Calculations on Ge3Si [R3m] with HSE06 yield a calculated smallest direct gap of 0.886 eV. With HSE06, we obtain for an isolated sheet of WSeTe a calculated smallest direct gap of 1.822 eV. Calculations on ordered Ge₀.₂₅Si₀.₇₅ [C2/m] with HSE06@PBE yield a calculated smallest direct gap of 1.417 eV. With PBE, we obtain for chalcopyrite CdSiAs₂ a calculated smallest direct gap of 0.387 eV. In experiments on CdSiAs2 (I-42d), the band gap is 1.51 eV (chalcopyrite). Calculations on PbCd4S4Se [I-4m2] (+1.5% biaxial strain in the (100) plane) with LDA yield a calculated smallest direct gap of 0.987 eV. Calculations on NaAg3Li4S4 [P-43m] with r2SCAN yield a calculated smallest direct gap of 1.489 eV. Calculations on zinc-blende AlP (+2.4% biaxial strain in the (110) plane) with PBEsol0 yield a calculated smallest direct gap of 4.018 eV. Experiment gives unstrained AlP (zincblende, F-43m) a smallest direct gap of 3.62 eV (300 K, excitonic gap, photoluminescence). With PBE+D3(BJ), we obtain for InB3N3As [Pmm2] a calculated smallest direct gap of 0.414 eV. With HSE06@PBE, we obtain for ordered Cs₀.₅Na₀.₅F [R3̄m] a calculated smallest direct gap of 7.521 eV. Calculations on GeBi2Sb2Se7 [P3m1] with HSEsol (remark: doubtful: the step to a band edge, which was taken from another method's bands, may not hold here) yield a calculated smallest direct gap of 0.382 eV. With HSE06@PBE, we obtain for YAl3O6 [R3] a calculated smallest direct gap of 6.905 eV. With PBE0, we obtain for BaCaHf₂O₆ [Pmm2] (at 2 GPa) a calculated smallest direct gap of 6.129 eV. With HSE06, we obtain for CaAl₂HfO₆ [R32] (at 12 GPa) a calculated smallest direct gap of 5.650 eV. With GW (G0W0 from PBE), we obtain for β-PbF₂ a calculated smallest direct gap of 6.676 eV. In experiments on it, the band gap is 5.84 eV (298 K, reflectance). Calculations on ordered MoSe₀.₅Te₁.₅ [P3m1] (-1.5% biaxial strain in the (0001) plane) with HSE06@PBE yield a calculated smallest direct gap of 1.460 eV. With PBE0, we obtain for WMoSe4 [P-6m2] a calculated smallest direct gap of 2.575 eV. In the lab, WMoSe4 (alloy, P63/mmc) shows a smallest direct gap of 1.6 eV (80 K, reflectance). Calculations on Ga2AlN3 [P3m1] with B3LYP yield a calculated smallest direct gap of 4.286 eV. In experiments on Ga2AlN3 (alloy, P63mc), the band gap is 4.09 eV (film, photoluminescence peak). Calculations on BaPbSn₂O₆ [P4/mmm] with PBE0@PBE yield a calculated smallest direct gap of 4.663 eV. Calculations on AuAlZr2O6 [Pmm2] (at 5 GPa) with HSE06@PBE yield a calculated smallest direct gap of 1.953 eV. With PBE0@PBE, we obtain for Sr₂PbHf₃O₉ [P4/mmm] a calculated smallest direct gap of 5.296 eV. With revTPSS, we obtain for Hf₂ZrTiO₈ [Pmm2] (at 15 GPa) a calculated smallest direct gap of 2.485 eV. With LDA, we obtain for ordered InSe₀.₇₅S₀.₂₅ [P3m1] (+0.5% uniaxial strain along [1-100]) (remark: doubtful: the gap is so narrow that the bands may be crossed or inverted) a calculated smallest direct gap of 0.143 eV. Calculations on matlockite (PbFCl) (-3% biaxial strain in the (001) plane) with HSE06@PBE yield a calculated smallest direct gap of 4.537 eV. When unstrained PbFCl (P4/nmm) is measured, the band gap is 5.2 eV (single crystal, reflection spectroscopy). With HSE06@PBE, we obtain for GeF₂ [P2₁2₁2₁] (+1.5% uniaxial strain along [001]) a calculated smallest direct gap of 5.582 eV. Calculations on NaCsGeF6 [F-43m] with HSE06@PBE yield a calculated smallest direct gap of 8.210 eV. Calculations on LiCdF₃ [Pm3̄m] with PBE yield a calculated smallest direct gap of 4.258 eV. With HSE06@PBE, we obtain for Na2ZnSe2 [P21/c] a calculated smallest direct gap of 2.565 eV. Experimentally, Na2ZnSe2 (Ibam) has a band gap of 2.9 eV (powder, diffuse reflectance). Calculations on ordered Hg₀.₂₅Zn₀.₇₅S [P3m1] (+1.5% biaxial strain in the (0001) plane) with PBEsol yield a calculated smallest direct gap of 0.686 eV. With HSE06@PBE, we obtain for K₂PbSnO₃ [C2] (remark: doubtful: the step to a band edge, which was taken from another method's bands, may not hold here) a calculated smallest direct gap of 1.906 eV. Calculations on Y2Si2O7 [P21/m] (+1% uniaxial strain along [100]) with HSE06@PBE yield a calculated smallest direct gap of 7.162 eV. Calculations on zinc-blende HgS with PBE0 yield a calculated smallest direct gap of 0.554 eV. Experiment gives HgS (F-43m) an optical gap of 0.54 eV (film, absorption edge from transmission and reflection). With PBEsol, we obtain for TaVNb₂O₁₀ [Cm] (at 10 GPa) a calculated smallest direct gap of 1.631 eV.